According to PBEsol, antifluorite Na2Se (space group Fm-3m) (at 1 GPa) has a volume of 24.8 A^3/atom. Experimentally, Na2Se (Fm-3m) at ambient pressure has a volume of 26.31 Å³/atom (diffraction).